DFT results

Calculations on Al2Ni (space group C2/c) with MACE-MPA-0 (machine-learned potential) yield a formation energy per atom of -0.37 eV per atom.
Calculations on B<sub>4</sub>P<sub>3</sub>N (space group P-43m, cubic) with PW91 (remark: doubtful: it includes the strain energy of another functional's geometry) yield an alloy formation enthalpy from the F-43m parent compounds BN and BP of 337.0 meV per atom.
Calculations on the (10-10) surface of C14 Mg2Y (space group P63/mmc) (15.6 Å film) with GGA-PBEsol yield an electronic density of states near the Fermi level (within about 0.2 eV) of 1.162 states/eV per atom.
With SevenNet-l3i5 (machine-learned potential), we obtain for LiMg<sub>2</sub>Pt (110) (space group Fm-3m, cubic) (9.0 Å slab) a surface formation energy of 0.64 J/m2.
With r²SCAN, we obtain for substitutional nitrogen on the sulfur site (site 3 of 3) in Al<sub>2</sub>S<sub>3</sub> (space group Cc, monoclinic) (1 out of 18) (remark: doubtful: it includes the strain energy of another functional's geometry) a ΔE<sub>sub</sub> of 2.48 eV.
Calculations on the (111) surface of SrH2 (space group Fm-3m) (10.2 Å film) with GGA-PBE yield a height difference between the highest and lowest nuclei in the film of 8.393 Å and a shortest interatomic contact of 2.508 Å.
With PBE+D3(BJ), we obtain for WMo<sub>2</sub>VSO<sub>7</sub> (space group Cm, monoclinic) a formation energy per atom of -1.78 eV per atom.
With HSE06@PBE, we obtain for HfGeSi<sub>4</sub>N<sub>8</sub> (space group I-4, tetragonal) a computed widest band gap in the vicinity of the Fermi level of 3.894 eV and a computed gap between the highest occupied and lowest unoccupied levels of 3.894 eV.
Calculations on Ta<sub>2</sub>NbSi<sub>6</sub> (001) (space group C222, orthorhombic) (6.6 Å slab) with GGA-PBEsol (remark: doubtful: it includes the strain energy of another functional's geometry) yield a surface formation energy of 2.72 J/m2.
With r²SCAN, we obtain for substitutional scandium on the titanium site in a sheet of Ti<sub>3</sub>SnS<sub>8</sub> (1 out of 9) a cell length a of 7.030 Å, a geometric thickness (center to center of the outermost atoms) of 2.929 Å, a mean dopant-site bond length (CN = 6) of 2.563 Å and a per-atom area change ΔA/A<sub>0</sub> of 0.254 %.
Experiment gives Al (Fm-3m) a volume of 16.41 Å³/atom (diffraction). With GGA-PBE, we obtain for Al (space group Fm-3m, cubic) a volume of 16.5 Å³/atom.
With GGA-PBE, we obtain for Ga substituting for Li (next to 8 Li) in Li3Au (space group Fm-3m) (1 in 24) (remark: doubtful: it includes the strain energy of another functional's geometry) a ΔE<sub>sub</sub> of -0.12 eV.
Calculations on the (010) surface of Fe3Ni (space group Cmmm) (3.9 Å film) with GGA-PBEsol yield an electronic density of states near the Fermi level (within about 0.2 eV) of 1.208 states/eV per atom, a spin polarization P close to the Fermi level of -65.42 % and a largest single-site spin moment (m<sub>max</sub>) of 2.724 μB.
Calculations on a neutral phosphorus-site vacancy (site 4 of 6) in ordered Ta<sub>0.5</sub>Nb<sub>0.5</sub>P (space group Cm, monoclinic) (pure-element reservoirs, 36-atom supercell) with r²SCAN yield an E<sub>f</sub> of 4.44 eV.
With GGA-PBE, we obtain for LaYCu2Sb4 (space group P4mm) an electronic density of states near the Fermi level (within about 0.4 eV) of 0.275 states/eV per atom.
Calculations on a (001)-oriented slab of Cu<sub>2</sub>Sb (~12 Å thick, outermost Sb replaced by Ge) with rev-vdW-DF2 yield a work function φ of 4.46 eV.
Calculations on a neutral selenium-site vacancy in rocksalt SnSe (in the selenium-rich limit, using a cell of 32 atoms) with optB86b-vdW (remark: doubtful: it includes the strain energy of another functional's geometry) yield an E<sub>f</sub> of 2.02 eV.
With GGA-PBEsol, we obtain for Ti<sub>2</sub>CrN<sub>3</sub> (001) (space group Immm, orthorhombic) (8.8 Å slab) a surface formation energy of 2.79 J/m2.
Calculations on Y<sub>3</sub>C<sub>2</sub>Br (11-20) (space group P-3m1, trigonal) (3.6 Å slab) with GGA-PBE yield a work function φ of 2.19 eV.
Calculations on a (001)-oriented slab of IrO<sub>2</sub> (~10 Å thick, outermost Ir replaced by Sn) with GGA-PBE yield an electronic density of states near the Fermi level (within about 0.2 eV) of 0.499 states/eV per atom.
With HSEsol, we obtain for a neutral oxygen-site vacancy (4-fold site) in ordered Hf<sub>0.25</sub>Zr<sub>0.5</sub>Ti<sub>0.25</sub>O<sub>2</sub> (space group I-4, tetragonal) (calculated in a cell of 24 atoms) a computed widest band gap in the vicinity of the Fermi level of 2.959 eV and a computed gap between the highest occupied and lowest unoccupied levels of 1.574 eV.
With GGA-PBE, we obtain for In<sub>2</sub>GaAs<sub>3</sub> (11-20) (space group P3m1, trigonal) (6.4 Å slab) a CBM depth below vacuum of 4.46 eV.
Calculations on a neutral oxygen-site vacancy (site 1 of 4) in ordered Hf<sub>0.5</sub>Zr<sub>0.5</sub>O<sub>2</sub> (space group Pc, monoclinic) (pure-element reservoirs, 24-atom supercell) with LDA yield an E<sub>f</sub> of 6.90 eV.
Experimentally, Ag (Fm-3m) has a mean surface energy of 1.14 J/m² (crystal-vapor). Calculations on fcc Ag (311) (12.5 Å slab) with GGA-PBE yield a surface formation energy of 0.85 J/m2.
Calculations on ordered YSc<sub>0.5</sub>In<sub>0.5</sub>N<sub>2</sub> (100) (space group I4/mmm, tetragonal) (4.8 Å slab) with PBE0 yield a computed lowest direct bandgap of 2.034 eV.
Calculations on Na<sub>2</sub>LiN<sub>3</sub>O<sub>6</sub> (space group Cm, monoclinic) with GGA-PBEsol yield a cell length a of 7.552 Å, a unit-cell parameter b of 10.27 Å and a c-axis lattice parameter of 5.272 Å.
Calculations on Pt<sub>9</sub>AuHg<sub>2</sub>P<sub>2</sub> (space group Cmmm, orthorhombic) (pair arrangement: intermediate) with r²SCAN yield a closest separation of the Au atom pair of 3.957 Å.
Calculations on a freestanding sheet of ordered Cd<sub>0.5</sub>Zn<sub>0.5</sub>ClBr (space group Cm, monoclinic) (2-layer-thick film) with LDA yield an energy of cleavage of 0.13 J/m2.
Calculations on In2Ga2AlP2As3 (space group Cm) with GGA-PBEsol yield a formation energy per atom of -0.30 eV per atom.
Calculations on HfSSe (space group P3m1, trigonal) with PET-OMat-S (machine-learned potential) (remark: doubtful: it includes the strain energy of another functional's geometry) yield a formation energy per atom of -1.44 eV per atom.
Calculations on a freestanding sheet of ordered In<sub>0.5</sub>Ga<sub>0.5</sub>Se (space group P6<sub>3</sub>mc, hexagonal) (2-layer-thick film) with PBE+D3(BJ) (remark: doubtful) yield an IP of 5.77 eV.
Calculations on ordered Mg<sub>0.5</sub>Zn<sub>0.5</sub>Se (space group R-3m, rhombohedral) with r²SCAN yield a cell length a of 3.819 Å and a c-axis lattice parameter of 18.69 Å.